First-principles data

I2Pb (Pnma)
functional: r²SCAN+rVV10
formation energy from the elements: -0.71 eV atom⁻¹
experimental value: I2Pb (P-3m1): formation enthalpy -175.48 kJ/mol, or -0.60624 eV/atom (298 K)

BePd3 (I-42m)
functional: DFT-r2SCAN
formation energy from the elements: -0.37 eV atom⁻¹

F2GaH2N (Imm2)
functional: HSE06+D3
formation energy from the elements: -1.55 eV atom⁻¹

C6K2Te (P-3m1)
functional: r²SCAN+rVV10
formation energy from the elements: -0.27 eV atom⁻¹

CuRhZr4 (P4/mmm)
functional: DFT-r2SCAN
formation energy from the elements: -0.35 eV atom⁻¹

LiBeSb (P63mc)
functional: DFT-r2SCAN
formation energy from the elements: -0.33 eV atom⁻¹

ordered Hf0.5Zr0.5O2 (Pc)
functional: DFT-r2SCAN
formation energy from the elements: -3.75 eV atom⁻¹

NaNbSe2 (P63/mmc)
functional: DFT-r2SCAN
formation energy from the elements: -1.20 eV atom⁻¹

PbMgGeO4 (Pnma)
functional: r²SCAN+rVV10
formation energy from the elements: -2.04 eV atom⁻¹

Nd2UO6 (Immm)
functional: DFT-r2SCAN
formation energy from the elements: -3.63 eV atom⁻¹

Cu2NaS2 (Pnnm)
functional: r²SCAN+rVV10
formation energy from the elements: -0.58 eV atom⁻¹

AuLi2Sb (R3m)
functional: r²SCAN+rVV10
formation energy from the elements: -0.53 eV atom⁻¹

CuF6Rb (R-3)
functional: DFT-r2SCAN
formation energy from the elements: -1.63 eV atom⁻¹

Sc5Si3 (P63/mcm)
functional: DFT-PBE
formation energy from the elements: -0.77 eV atom⁻¹
experimental value: formation enthalpy -719.1 kJ/mol, or -0.9316 eV/atom (solute-solvent drop calorimetry at 1473 K)

CaLi2O4Si (Cm)
functional: DFT-r2SCAN
formation energy from the elements: -2.90 eV atom⁻¹

BeCu2 (I4/mmm)
functional: DFT-r2SCAN
formation energy from the elements: -0.07 eV atom⁻¹

Al3Co2Ge2Re (P-1)
functional: DFT-r2SCAN
formation energy from the elements: -0.23 eV atom⁻¹

InSbO3 (R-3)
functional: DFT-r2SCAN
formation energy from the elements: -1.59 eV atom⁻¹

As3H7O18SiTa2 (P1)
functional: DFT-r2SCAN
formation energy from the elements: -1.76 eV atom⁻¹

HgSnSr2 (Cmcm)
functional: r²SCAN+rVV10
formation energy from the elements: -0.72 eV atom⁻¹

CuHfZr (P4/nmm)
functional: DFT-r2SCAN
formation energy from the elements: -0.14 eV atom⁻¹

tetragonal LiYO2 (I41/amd)
functional: DFT-PBEsol
formation energy from the elements: -2.98 eV atom⁻¹

BiCs2Tl (Fm-3m)
functional: r²SCAN+rVV10
formation energy from the elements: -0.23 eV atom⁻¹

CaGaMg2N3 (R3m)
functional: DFT-r2SCAN
formation energy from the elements: -0.85 eV atom⁻¹

CuNbZr2 (P4/mmm)
functional: DFT-r2SCAN
formation energy from the elements: -0.01 eV atom⁻¹

AsKOs (P4/nmm)
functional: r²SCAN+rVV10
formation energy from the elements: -0.17 eV atom⁻¹

half-Heusler BiNiSc
functional: DFT-r2SCAN
formation energy from the elements: -0.70 eV atom⁻¹

Li3Pb7 (P63mc)
functional: DFT-r2SCAN
formation energy from the elements: -0.14 eV atom⁻¹

LiNbO3-type FeInO3 (R3c)
functional: r²SCAN+U
formation energy from the elements: -1.79 eV atom⁻¹

H3Li5 (P-3m1)
functional: rev-vdW-DF2
formation energy from the elements: -0.30 eV atom⁻¹

CrPS4 (C2/m)
functional: r²SCAN+rVV10
formation energy from the elements: -0.62 eV atom⁻¹

AsB3Se6 (Pa-3)
functional: DFT-r2SCAN
formation energy from the elements: -0.18 eV atom⁻¹